1. hexagonal CsLaO2 in P63/mmc: r2SCAN+rVV10 D_calc 6.06 g/cc, energy relative to the most stable decomposition products -82 meV atom⁻¹, crystal binding energy relative to isolated atoms 5.53 eV atom⁻¹
2. tetragonal W9Tc11Zn3Si37 in P4mm: r²SCAN heat of formation -0.38 eV atom⁻¹
3. orthorhombic Tc3NiPd2 in Pmmn, V_{Ni}⁰ center, Ni-rich limit: r²SCAN defect formation energy 2.04 eV
4. LaSc(BO3)2 in P21/m: HSE06 calculated smallest direct gap 6.00 eV
5. tetragonal YZrSiAsS2 in P4/nmm: r²SCAN modulus of rigidity 69 GPa, Young's modulus of elasticity 170 GPa
6. triclinic Cs2Ni5Al2O6(AsO4)2 in P-1: r2SCAN+U+rVV10 D_calc 5.01 g/cc, energy relative to the most stable decomposition products 19 meV atom⁻¹
7. trigonal Ni5Pt3 in P3m1: r²SCAN compression modulus 218 GPa
8. tetragonal Ag4Ga3AlTe8 in P-4: r2SCAN+rVV10 magnetic moment per atom 0.00 μ_B/atom
9. orthorhombic Rb2GdScO4 in Pnnm: HSE06 calculated smallest direct gap 4.98 eV, calculated band gap including spin-orbit coupling 4.96 eV
10. triclinic Na9CaZr24N36 in P-1: r²SCAN magnetic moment per atom 0.00 μ_B/atom
11. Cs4Rb2MgV2PoO8 in P-3m1: r²SCAN modulus of rigidity 11 GPa, Young's modulus of elasticity 29 GPa
12. cubic Ba3Sc2Te2O12 in Pn-3m, (211) facet: r²SCAN (remark: may be polar) specific surface energy 1.42 J m-2
13. alpha′-tetraphosphorus triselenide in Pnma, (201) facet: r2SCAN+rVV10 specific surface energy 0.16 J m-2
14. orthorhombic BaIrZn2 in Cmcm, (001) facet: r²SCAN vacuum work function 3.52 eV
15. cubic MnRh4Ga3 in Fd-3m, (110) facet, slab: large: RPBE O adsorption energy (RPBE) 0.42 eV
16. tetragonal Dy2CF2 in P4/nmm: r2SCAN+rVV10 (remark: with most of the surface rearranged) elongation of the Wulff polyhedron 1, flatness of the Wulff construction 1.32, area fraction of the dominant facet family in the Wulff shape 34 %, average surface energy of the equilibrium crystal shape 1.07 J m-2, E_form (5 nm NP) -2.502 eV atom⁻¹, sphericity Ψ of the equilibrium particle shape 0.91
17. Ba2NiZn in R3m: r2SCAN+rVV10 calculated VBM–CBM gap 0.00 eV
18. Y3MgN3 in P4/mmm: r²SCAN magnetic moment per atom 0.00 μ_B/atom
19. beta-lithium orthotantalate: G0W0 with spin-orbit coupling calculated VBM–CBM gap 7.15 eV; vs lab value: smallest direct gap = 4.85 eV (diffuse reflectance)
20. orthorhombic Na2Gd2HfSi3O12 in Ibca: r²SCAN compression modulus 126 GPa
21. monoclinic Rh5Bi8 in C2/m: r2SCAN+rVV10 mean atomic volume 23.6 Å^3/atom
22. GeSe in Cmcm: r2SCAN+D4 D_calc 4.74 g/cc, energy relative to the most stable decomposition products 21 meV atom⁻¹, DOS at EF 0.07 per eV per atom; vs lab value: GeSe (orthorhombic, Pnma): density = 5.6 g/cm³ (298 K)
23. GeSi7 in P63mc: r²SCAN mean atomic volume 20.4 Å^3/atom
24. monoclinic Ca7Mg16BeF48 in Pm, (11-1) facet: r²SCAN specific surface energy 0.69 J m-2